Simulation summary

Q: What does PBEsol give for SnIn2Ag3 (P4/mmm)?
A: The V/N is 20.2 A^3/atom.

Q: What does PET-OMat-S (machine-learned potential) give for ordered AuGaSe0.5Te1.5 (Pmm2) (pressurized to 4.5 GPa)?
A: The V/N is 22.5 A^3/atom.

Task: estimate the LDA result for PbSiCSn (P3m1).
Answer: V/N 19.6 A^3/atom

Task: estimate the PBE+D3(BJ) result for GaSe (Fm-3m).
Answer: V/N 20.2 A^3/atom
Experiment gives GaSe (P63/mmc) a volume of 24.24 Å³/atom (diffraction).

Q: What does LDA give for orthorhombic MgGeN2 (Pna21)?
A: The V/N is 11.5 A^3/atom.

Task: estimate the PET-OMat-S (machine-learned potential) result for Sc2InN3 (P-3m1) (at 3 GPa).
Answer: V/N 11.8 A^3/atom

Q: What does PBE give for ordered Mg0.5Cd0.5Se0.75Te0.25 (Cm) (+2.4% biaxial strain parallel to (001))?
A: The V/N is 30.5 A^3/atom.

Task: estimate the PET-OMat-S (machine-learned potential) result for ordered W0.5Mo0.5Co3 (P-6m2) (+1.6% biaxial strain parallel to (11-20)).
Answer: V/N 11.7 A^3/atom

Q: What does r2SCAN give for Ir2Sr3O7 (Ccce) (+1% strain applied along the [100] axis)?
A: The V/N is 13.3 A^3/atom.

Task: estimate the PBE result for VTi2WSi4 (Pmm2) (-1.5% biaxial strain parallel to (001)).
Answer: V/N 14.3 A^3/atom

Q: What does PET-OMat-S+D3(BJ) (machine-learned potential) give for ordered In0.5Ga0.5Sb (P3m1)?
A: The V/N is 32.0 A^3/atom.

Task: estimate the r2SCAN result for In2GdLu (Fm-3m).
Answer: V/N 25.9 A^3/atom